Computed values

Within SevenNet-0 (machine-learned potential), Sc2InN3 [C2/c, #15] is found to have an enthalpy of formation of -1.24 eV/atom.
Within SevenNet-0 (machine-learned potential), InGa3Al2P6 [P3m1] is found to have an enthalpy of formation of -0.45 eV/atom.
Experimentally, SiSe2 (Ibam) has a formation enthalpy of -180 kJ/mol (298 K, thermochemical tables). SiSe2 [P6222] was studied in DFT-PBEsol, where its enthalpy of formation equals -0.16 eV/atom.
Pb5C3Ge2 [P3m1, #156] was studied in WC, where its enthalpy of formation equals 1.12 eV/atom.
Ta3C2Si [P-3m1, #164] was studied in DFT-PBEsol (remark: doubtful: it includes the strain energy of another functional's geometry), where its enthalpy of formation equals -0.52 eV/atom.
TaNbSe5 [Pmn21] was studied in DFT-PBE, where its enthalpy of formation equals -0.48 eV/atom.
Al3PAs2 [P63mc, #186] was studied in PET-OMat-S+D3(BJ) (machine-learned potential), where its enthalpy of formation equals -0.46 eV/atom.
Within DFT-PBE, Y3Os4Fe4C6 [Fmmm, #69] is found to have an enthalpy of formation of 0.03 eV/atom.